Simulation summary

In₃YMg₂(100) [Cmmm], 4.5 Å slab by DFT (r2SCAN) => work function Φ 3.6 eV
Ta2CrFe3 [R-3m], neutral Ta-on-Cr antisite, 24-atom cell by hybrid DFT (HSE06) => near-Fermi-level density of states (DOS, window half-width ≈ 0.4 eV) 0.406 states/eV per atom, spin polarization near the Fermi level 42.06 %, net magnetic moment of the simulation cell (spin only) 31.91 μ_B, largest on-site spin moment 2.857 μ_B
TaCa₃N₃(001) [Cmcm], 12.7 Å slab by DFT (r2SCAN) => surface energy γ 0.9 J/m2
HfPdCu [I4mm], (110) surface, 9.5 Å film by hybrid DFT (HSE06) => work function Φ 4.3 eV
Pd₂Ca₂Ge(100) [C2/c], 9.4 Å slab by rMS-RPBEl (remark: doubtful: it includes the strain energy of another functional's geometry) => surface energy γ 0.8 J/m2
Ti3InAl2 [P4/mmm] by DFT-PBEsol => mean atomic volume 17 Å^3/atom
copper thiophosphate [I4̄2m] by MVS => median optical excitation energy 4.739 eV
MgNaSb [P4/nmm] by SevenNet-l3i5 (machine-learned potential) => mean atomic volume 28 Å^3/atom [experiment: volume = 27.57 Å³/atom (diffraction)]
PdCs₂SeTe [Imm2], Cuᵢ⁰ defect, pure-element reservoirs, 35-atom supercell by DFT-PBEsol => E_f 1.8 eV
NiCo2S4 [I41/amd], Ga substituting for Ni, 1 in 4 by PBEsol+DMFT => maximum long-time d-shell magnetic moment in the paramagnetic phase 0.195 μ_B, instantaneous d-shell moment (maximum over sites) 1.337 μ_B
Cd5HgSSe5 [R3], neutral Se vacancy (site 3 of 3), 24-atom cell, from the pure elements by SevenNet-0 (machine-learned potential) => E_f 2.1 eV
AgRb₅Sb₂ [R3̄m], V_Ag⁰ defect, 32-atom host supercell by r²SCANh => net magnetic moment of the simulation cell (spin only) 1 μ_B, largest on-site spin moment 0.267 μ_B
Cu₂SrSi₂ [I4/mmm] by DFT-PBEsol => mean atomic volume 17 Å^3/atom [experiment: volume = 17.64 Å³/atom (diffraction)]
MgBaK₂P₂O₈ [P3̄m1], Sn_P defect, site fraction 1/6 by DFT (r2SCAN) => net magnetic moment of the simulation cell (spin only) 1 μ_B, largest on-site spin moment 0.549 μ_B
PdPtTe₄(110) [C2/m], 4.0 Å slab by r²SCAN+D3(BJ) (remark: doubtful: it includes the strain energy of another functional's geometry) => surface energy γ 0.7 J/m2
Sc5Si3 [P63/mcm], Gd substituting for Sc (8-fold site), 1 in 20 by DFT-PBEsol => near-Fermi-level density of states (DOS, window half-width ≈ 0.4 eV) 0.699 states/eV per atom, spin polarization near the Fermi level 0.45 %, net magnetic moment of the simulation cell (spin only) 7.366 μ_B, largest on-site spin moment 6.994 μ_B
In₄Au₃Sb₂ [P3m1], Zn_Au defect (next to 7 In and 1 Sb), site fraction 1/12 by hybrid DFT (HSE06) (remark: doubtful) => substitution energy E_sub 0.8 eV
Ga₂Cs₂AsPO [Cm] by DFT-PBEsol => conduction-band effective mass 0.29 m_0
SnGe₂SiC₂ [P1] by MACE-MPA-0 (machine-learned potential) (remark: doubtful: it relaxed to a cell whose proportions differ from the given one's by over 8%) => ΔHf 0.5 eV/atom
MoWS₂Te₂ [Pm], two-dimensional structure, 2-layer-thick film by TASK => calculated VBM–CBM gap 0.0 eV
Al₃PAs₂(100) [C2], 5.9 Å slab by DFT (r2SCAN) => calculated direct band gap 0.709 eV
SnNaF₂Br [P2₁/m] by DFT (LDA) (remark: doubtful: it includes the strain energy of another functional's geometry) => ΔHf -2.2 eV/atom
CdHgZn2Se4 [P1], neutral Cd-on-Hg antisite, 32-atom cell by HISS => calculated largest spacing between adjacent energy levels near the Fermi level 1.707 eV, calculated energy separation between the highest filled and lowest empty states 1.707 eV
BiMnS₂Br [C2/m] by PBE0 (remark: not the ground state) => calculated largest spacing between adjacent energy levels near the Fermi level 2.852 eV, calculated energy separation between the highest filled and lowest empty states 2.852 eV, largest on-site spin moment 4.549 μ_B